We ran r2SCAN on ordered Cs0.25Rb0.75AsH (P1, #1) and found that its theoretical band gap is 0.7 eV.

When Ba1 Ga2 Mg4 Sn1 (P4/mmm, #123) is calculated with r2SCAN, the lowest optical phonon at the zone centre (negative if imaginary) is 82.92 cm⁻¹.

When Co1 Ge1 Mn1 Zr1 (F-43m, #216) is calculated with optB88-vdW (remark: doubtful: the gap is so narrow that the bands may be crossed or inverted), the theoretical band gap is 0.1 eV.

We ran HSE06 on C3 Si2 W1 (Imm2, #44) (uniaxial strain ∥ [001]: +1.5%, transverse dimensions constant) and found that its density of states within about 0.2 eV of the Fermi level is 0.221 states/eV per atom, its energy relative to the unstrained cell is 2.844 meV/atom and its uniaxial stress, positive in tension is 5.386 GPa.

We ran HSE06 on ordered KLi2As0.5Sb0.5 (Pmm2, #25) and found that its volume is 25 Å³/atom.

We ran LDA on Ag1 F6 K1 Zr1 (P312, #149) and found that its theoretical smallest direct gap is 3.105 eV.

When NaLi3Se2 (P-4m2) (on the lattice of NaLi3Te2) is calculated with r2SCAN, the theoretical smallest direct gap is 2.772 eV.

We ran r2SCAN on ZrTiPd (I4mm) and found that its resistivity times mean free path, ρλ (in the basal plane) is 12.19 10⁻¹⁶ Ω m² and its resistivity times mean free path, ρλ (along c) is 13.62 10⁻¹⁶ Ω m².

We ran OFR2 on Cu1 Pt1 Y2 (Fm-3m, #225) and found that its density of states within about 0.2 eV of the Fermi level is 0.609 states/eV per atom and its mean Fermi velocity is 5.518 10⁵ m/s.

We ran r2SCAN+rVV10 on Al2 Cu2 Ga1 Ni1 Ti3 (Amm2, #38) and found that its formation energy is -0.4 eV/atom.

When ordered Ge0.25Si0.75 (I-42d, #122) (-3% uniaxial deformation along [100]) is calculated with HSE06, the volume is 20 Å³/atom.

We ran BEEF-vdW on Ge2 La1 Sn2 (P-3m1, #164) and found that its formation energy is -0.3 eV/atom.

When Mo (P6/mmm) is calculated with HSE06, the volume is 16 Å³/atom. Experiment gives Mo (Im-3m) a volume of 15.57 Å³/atom (diffraction).

When Ga5 La1 Ru1 (P4/mmm, #123) is calculated with r2SCAN (remark: doubtful), the density of states within about 0.2 eV of the Fermi level is 0.330 states/eV per atom.

When Pt1 Se1 (R3m, #160) is calculated with r2SCAN, the lowest optical phonon at the zone centre (negative if imaginary) is 78.90 cm⁻¹.

When Al1 Ru3 Ti2 (P4/mmm, #123) ((001)-plane biaxial strain: +3.6%) is calculated with AM05, the theoretical band gap is 0.0 eV.